* TiCo2Al2 (space group #160), under uniaxial strain of -1% in the [0001] direction: PET-OMat-S (machine-learned potential) volume 13.4 Å³ per atom
* Rh5GaP (space group P4/mmm): HSE06 hybrid DFT volume 13.7 Å³ per atom
* spinel nickel germanate, under uniaxial strain of +1.5% in the [110] direction: r2SCAN meta-GGA volume 10.0 Å³ per atom
* Mg6ZnAl (space group #65), Cmmm ordered phase: MACE-MPA-0 (machine-learned potential) volume 20.7 Å³ per atom
* Cd3NbAu4 (space group #123): r2SCAN meta-GGA volume 18.4 Å³ per atom
* Mg3TeSe2 (space group Immm): DFT (PBEsol) volume 22.1 Å³ per atom
* GeSi5 (space group #156), under uniaxial strain of -1.2% in the [11-20] direction: Tersoff (force field) volume 20.3 Å³ per atom
* A15 V3Au: CHGNet 0.3.0 (machine-learned potential) volume 14.5 Å³ per atom [lab value: V3Au (Pm-3m): volume = 15.57 Å³/atom (diffraction)]